Simulation summary

We ran HSE06@PBE on the (010) face of Ga3PAs2 (No. 44) (11.8 Å film) and found that its calculated E_gap is 1.58 eV.
We ran LDA on a sheet of Bi3SbTe4Se2 (remark: doubtful: it includes the strain energy of another functional's geometry) and found that its ΔE_mix vs. isostructural 2D Bi2Te2Se and 2D Sb2Te2Se is 4.029 meV per atom.
When the (110) surface of LiPN2 (I-42d) (8.1 Å film) is calculated with PET-OMat-S+D3(BJ) (machine-learned potential), the surface energy per unit area is 2.39 J/m².
We ran PBEsol on MgNi2P (No. 62) and found that its electronic density of states near the Fermi level (within about 0.4 eV) is 0.385 states/eV per atom.
We ran r2SCAN+D4 on the (11-20) surface of In2GaAs2Sb (P3m1) (6.5 Å film) and found that its electron affinity χ is 4.53 eV.
We ran PBE on the (110) surface of ZrTiSi4 (F222) (4.3 Å film) and found that its workfunction is 3.29 eV.
When MgCdTeSe (No. 24) is calculated with PET-OMat-S (machine-learned potential), the Voigt–Reuss–Hill shear modulus is 14.16 GPa, the Hill Young's modulus EH is 37.87 GPa, the highest phonon frequency at q = 0 for the cell used in the calculation is 258.0 cm⁻¹, the MgCdTe2–MgCdSe2 mixing energy (I-42d endmembers as reference) is 14.11 meV per atom, the Hill-averaged Poisson ratio is 0.337 and the longitudinal sound velocity vl (polycrystalline) is 3.582 km/s.
When the (11-20) face of Cd4HgSSe4 (No. 160) (4.3 Å film) is calculated with PBEsol, the mean NN distance is 2.534 Å, the film thickness (nucleus to nucleus) is 2.725 Å and the minimum interatomic distance is 2.450 Å.
When a neutral Pt vacancy in L12 YPt3 (Pm-3m) (32-atom cell) is calculated with LAK, the electronic density of states near the Fermi level (within about 0.4 eV) is 0.529 states/eV per atom.
We ran PBEsol on F_N (next to 3 V and 3 Zr) in HfZrVN3 (No. 156) (16.7% F) and found that its electronic density of states near the Fermi level (within about 0.4 eV) is 0.536 states/eV per atom, its spin polarization ratio near the Fermi energy is 5.55 %, its total spin moment per cell is 2.109 Bohr magnetons and its largest on-site spin moment is 1.956 Bohr magnetons.
We ran RPBE on I_Te (site 1 of 3) in a sheet of Sb4S3Te3 (1 in 6) (remark: doubtful) and found that its total spin moment per cell is 0.308 Bohr magnetons and its largest on-site spin moment is 0.041 Bohr magnetons.
When the (110) face of β-SiC (10.8 Å film, hydrogen-capped) is calculated with PBE, the calculated E_gap is 1.82 eV. In experiments on bulk SiC (β, sphalerite, F-43m), the band gap is 2.3 eV (298 K).
When O_C in TaNb2CN2 (No. 5) (under +2.4% of biaxial strain in the (100) plane (on the ordered crystal's own axes), 1 in 4) is calculated with PBEsol (remark: doubtful: it includes the strain energy of another functional's geometry), the energy of substitution is -3.62 eV.
We ran LDA on a neutral Ni vacancy in half-Heusler TiNiSn (F-43m) (24-atom cell, from the pure elements) (remark: doubtful: it includes the strain energy of another functional's geometry) and found that its formation energy is 2.55 eV.
We ran SevenNet-0 (machine-learned potential) on Ge_Si^{×} in Pt4GeSi (No. 12) (24-atom cell, from the pure elements) (remark: doubtful) and found that its formation energy is 0.87 eV.
We ran PBEsol on the (100) surface of SnGe (Pmma) (8.6 Å film, hydrogen-capped) and found that its calculated minimum direct band gap is 0.793 eV.
We ran r2SCAN on Mg_Li in LiCaP (No. 157) (1 in 9) and found that its energy of substitution is 1.59 eV.
We ran r2SCAN+D3(BJ) on NaLiNb2O6 (R3) and found that its mean atomic volume is 11.3 Å^3/atom.
We ran r2SCAN on Ge5Si (No. 156) and found that its unit cell dimension a is 3.963 Å and its c-axis lattice parameter is 19.66 Å.
When fluorite-type NiSi2 is calculated with PBEsol, the mean atomic volume is 13.1 Å^3/atom. In experiments on it, the volume is 13.17 Å³/atom (diffraction).
We ran PBE on the (11-20) face of TiAs (No. 194) (9.0 Å film) and found that its electronic density of states near the Fermi level (within about 0.4 eV) is 0.753 states/eV per atom.
We ran HSEsol on Mg2TiGeO6 (No. 146) and found that its calculated E_gap is 4.89 eV.
When the (100) face of SrPtGe3 (No. 107) (6.7 Å film) is calculated with PBEsol, the surface energy per unit area is 0.88 J/m².
When Ag substituting for Mg (16-fold site) in Mg16ScAl12 (I-43m) (1 in 16) is calculated with SCAN, the electronic density of states near the Fermi level (within about 0.4 eV) is 0.360 states/eV per atom.
We ran vdW-DF on a sheet of TiSnS4 (No. 10) (1 layer) and found that its ionization energy is 6.52 eV.
When zincblende AlN is calculated with GW (G₀W₀@PBE), the calculated E_gap is 4.75 eV. When AlN (F-43m) is measured, the band gap is 5.34 eV (zincblende).
We ran PBE on the (11-20) face of LiSbTe2 (No. 164) (4.3 Å film) and found that its electron affinity χ is 3.70 eV.
We ran vdW-DF-cx on a sheet of In2SSe2 (remark: doubtful) and found that its electron affinity χ is 5.42 eV.
We ran PBEsol on BaSeS3 (No. 11) (remark: without LO-TO splitting) and found that its top zone-centre optical mode is 381 cm⁻¹.
When the (110) face of Ti2MnCo (No. 123) (6.3 Å film) is calculated with PBE, the electronic density of states near the Fermi level (within about 0.2 eV) is 1.067 states/eV per atom, the spin polarization ratio near the Fermi energy is -33.53 % and the largest on-site spin moment is 2.101 Bohr magnetons.
When a sheet of BaSrF2I2 is calculated with PBEsol (remark: doubtful), the average distance from Ba to its 4 nearest neighbors is 2.647 Å.
When TiAlO3 (No. 161) is calculated with SevenNet-0 (machine-learned potential), the mean atomic volume is 9.8 Å^3/atom.